crystal & space group & system & method & remark & ionization potential [eV] & measured \\
\hline
BiSbSeTe2 & R3m & sheet, 1 layer & HSE06@PBE & doubtful & 5.3 & - \\
wurtzite zinc monosulfide(10$\bar{1}$0) surface & - & d$_{slab}$ = 6.5 Å & HSE & - & 6.5 & ZnS (phase not stated): ionisation energy = 7.5 eV (photothreshold) \\
InGaSe2 & P63mc & sheet, 2 layers & PBE+D3 & doubtful & 5.4 & - \\
alpha-quartz silicon(IV) oxide(0001) surface & No. 154 & d$_{slab}$ = 11.0 Å & r²SCAN & - & 8.7 & SiO2 (amorphous): ionisation energy = 9.4 eV \\
trigonal InGaSb$_{2}$(11$\bar{2}$0) surface & No. 156 & d$_{slab}$ = 9.1 Å & r²SCAN+rVV10 & - & 5.0 & - \\
monoclinic In$_{3}$GaP$_{2}$As$_{2}$(010) surface & No. 8 & d$_{slab}$ = 10.4 Å & MS2 & - & 5.2 & - \\
Ga2Al3As4Sb & R3m & (11-20) surface, 6.1 Å film & GGA-PBEsol & - & 5.1 & - \\
4H-SnS2 & P63mc & sheet, 1 layer & HSE06+D3(BJ) & - & 7.4 & SnS2 (P-3m1): ionisation energy = 6.54 eV \\
rhombohedral Si$_{4}$C(11$\bar{2}$0) surface & No. 160 & d$_{slab}$ = 3.5 Å & DFT-LDA & - & 5.2 & - \\
hexagonal gadolinium trichloride(0001) surface & - & d$_{slab}$ = 8.1 Å & GGA-PBE & - & 7.2 & - \\
aluminum monophosphide & - & 2D sheet & HSE06@PBE & - & 5.8 & - \\
orthorhombic indium oxide chloride & No. 59 & 2D sheet, 1L & r²SCAN+rVV10 & - & 8.0 & - \\
monoclinic In$_{3}$Se$_{2}$S & No. 8 & 2D sheet, 1L & PBE+D3(BJ) & - & 6.1 & - \\
trigonal Hf$_{2}$ZrS$_{6}$ & No. 162 & 2D sheet, 2L & GGA-PBE & - & 6.3 & - \\
Zn2AsBr & R3m & (11-20) surface, 10.1 Å film & GGA-PBEsol & - & 5.0 & - \\
monoclinic InGaSeTe & No. 8 & 2D sheet, 1L & HSE06@PBE & - & 5.9 & - \\
diamond (carbon) & - & (110) surface plane, 8.8 Å thick hydrogen-passivated film & GGA-PBEsol & - & 3.1 & - \\
rhombohedral ZnGeBr$_{6}$ & No. 146 & 2D sheet, 1L & optB86b-vdW & - & 7.0 & - \\
perovskite lanthanum indium oxide(100) surface & - & d$_{slab}$ = 8.9 Å & GGA-PBEsol & - & 5.7 & - \\
zinc blende gallium monophosphide(110) surface & No. 216 & d$_{slab}$ = 15.4 Å & GGA-PBE & - & 5.3 & ionisation energy = 6.01 eV ((110) face) \\
MgZnO2 & P3m1 & (11-20) surface, 8.2 Å film & HSE06@PBE & - & 7.2 & - \\
rutile-type zinc(II) fluoride(001) surface & - & d$_{slab}$ = 7.9 Å & HSE06@PBE & - & 9.7 & - \\
alpha-germanium(II) sulfide & - & 2D sheet, 2L & TPSS & - & 4.9 & GeS (orthorhombic layered, Pnma): ionisation energy = 5.74 eV (XPS) \\
orthorhombic ZnAsS(010) surface & No. 62 & d$_{slab}$ = 7.4 Å & r²SCAN & - & 5.0 & - \\